[MACE-MPA-0 (machine-learned potential)] PbGe3 in R-3m, no. 166: volume per atom = 27.7 Å³/atom
[PBEsol on HSE06 bands + spin-orbit coupling] Zn2SeTe in R3m, no. 160, biaxially strained by +3% in the (0001) plane (remark: doubtful): orientation-averaged electron mobility at 300 K = 629.4 cm²/(V s), electron mobility (strain-plane average, 300 K) = 608.6 cm²/(V s), μn (300 K, normal to strain plane) = 670.9 cm²/(V s), direction-averaged hole drift mobility at 300 K = 113.3 cm²/(V s), mean in-plane hole mobility at 300 K (plane of strain) = 148.8 cm²/(V s), μh,⊥ (⊥ to strained plane, T = 300 K) = 42.25 cm²/(V s)
[SCAN+rVV10] cubic InN: volume per atom = 15.5 Å³/atom; vs observed: InN (P63mc): volume = 15.39 Å³/atom (diffraction)
[MACE-MPA-0 (machine-learned potential)] AuAg4Sn in C2/m, no. 12: GH = 18.01 GPa, Hill-averaged Young's modulus = 50.05 GPa, ν (Hill average) = 0.390, longitudinal acoustic velocity (polycrystalline average) = 3.020 km s⁻¹, vt (polycrystal) = 1.284 km s⁻¹, Debye characteristic temperature from elastic data = 162.2 K
[DFT-PBEsol] LaYSeP in R3m, no. 160: (ρλ)_avg over directions = 18.60 10⁻¹⁶ Ω m², basal-plane resistivity scaling figure of merit (ρ0λ) = 17.42 10⁻¹⁶ Ω m², ν (Hill average) = 0.258, longitudinal acoustic velocity (polycrystalline average) = 5.070 km s⁻¹, vt (polycrystal) = 2.896 km s⁻¹, Debye characteristic temperature from elastic data = 329.0 K
[DFT (r2SCAN)] Hf2NbC3 in P-3m1, -0.8% uniaxial strain along [0001]: mean transverse strain ε_trans = 0.161 %
[DD-RSH-CAM] Al2GaP3 in R3, no. 146: calculated Eg (direct) = 2.822 eV
[PET-OMAD-S (machine-learned potential)] rutile SnO2 in P42/mnm, +2.4% uniaxial strain along [001]: volume per atom = 12.3 Å³/atom; vs observed: unstrained SnO2 (P42/mnm): volume = 11.97 Å³/atom (diffraction)
[r²SCAN+D3(BJ)] 1T-VSe2, uniaxial strain ∥ [0001]: +2%: cell parameter a = 3.394 Å, cell parameter along the c axis = 6.202 Å, density ρ = 5.606 g/cc, average nearest-neighbor distance ⟨dNN⟩ = 2.490 Å, shortest V nearest-neighbour distance = 2.490 Å, longest V–X distance (X = first-shell neighbor) = 2.490 Å; vs observed: unstrained VSe2 (1T, P-3m1): a = 3.35, c = 6.1 Å
[DFT-PBEsol] MgSnO3 in P21/m, no. 11: calculated band gap = 2.39 eV; vs observed: MgSnO3 (phase not stated): optical gap = 3.38 eV (film, direct allowed, spray-deposited from 1:1 Mg:Sn solution, annealed at 500 C, Tauc plot)
[rVV10] Cu2TeI6 in R-3, no. 148: conduction-band effective mass = 0.33 m_e
[SG4] AlInSi2O7 in C2, no. 5: conduction-band effective mass = 0.43 m_e
[DFT (r2SCAN)] BaSr3Pt4Ni4 in Pmm2, no. 25: volume per atom = 18.6 Å³/atom
[DFT (r2SCAN)] TaVWRu in P4mm, -3% uniaxial strain along [110]: cell parameter a = 3.089 Å, cell parameter along the c axis = 6.293 Å, density ρ = 14.31 g/cc, average nearest-neighbor distance ⟨dNN⟩ = 2.618 Å, shortest W nearest-neighbour distance = 2.584 Å, longest W–X distance (X = first-shell neighbor) = 3.285 Å
[MACE-MPA-0 (machine-learned potential)] Zr4AuAlN2 in P-6m2, no. 187: GH = 62.26 GPa, Hill-averaged Young's modulus = 162.5 GPa, C11 = 229.0 GPa, C12 = 91.54 GPa, C13 = 102.7 GPa, C33 = 199.5 GPa
[DFT (r2SCAN)] CuMnAs in P4/nmm, no. 129 (remark: not the ground state; doubtful: it relaxed to a cell whose proportions differ from the given one's by over 8%): volume per atom = 15.3 Å³/atom
[DFT (r2SCAN)] BaCaTe2 in R3m: volume per atom = 38.0 Å³/atom
[DFT (r2SCAN)] Al5P2As3 in I-4m2, no. 119: cell parameter a = 3.960 Å, cell parameter along the c axis = 27.95 Å, density ρ = 3.194 g/cc, average nearest-neighbor distance ⟨dNN⟩ = 2.418 Å, shortest Al nearest-neighbour distance = 2.391 Å, longest Al–X distance (X = first-shell neighbor) = 2.447 Å
[DFT (LDA)] Ga8P7As in R3m, no. 160 (remark: doubtful: it includes the strain energy of another functional's geometry): E_f = -0.39 eV atom⁻¹
[SOGGA] Ta3W2Co in P4/mmm, no. 123: calculated band gap = 0.00 eV
[TASK] RbLaIn2Cl6 in R3, no. 146, biaxially strained by +0.8% in the (10-10) plane: calculated Eg (direct) = 4.202 eV
[HSE06+D3(BJ)] SbNTe in P21/c, +1% biaxial strain in the (001) plane (remark: without LO-TO splitting): highest optical phonon frequency at Γ = 2462 cm⁻¹
[DFT-PBEsol] RbKPdBr4 in Pmmm, no. 47, under 6 GPa: volume per atom = 26.9 Å³/atom
[PET-OMAD-S (machine-learned potential)] GeSi9 in I-4, no. 82: lowest Γ-point phonon frequency excluding acoustic modes (imaginary reported as negative) = 140.2 cm⁻¹, directionally averaged lattice thermal conductivity κL at 300 K = 37.84 W/mK, κ_lat ⊥ c at 300 K = 38.37 W/mK, lattice thermal conductivity parallel to c (300 K) = 36.77 W/mK, average lattice thermal conductivity of the isotopically pure crystal at 300 K = 40.41 W/mK; vs observed: Si0.9Ge0.1 (alloy, Fd-3m): thermal conductivity = 10 W/(m K) (323 K, approximate value, thin film)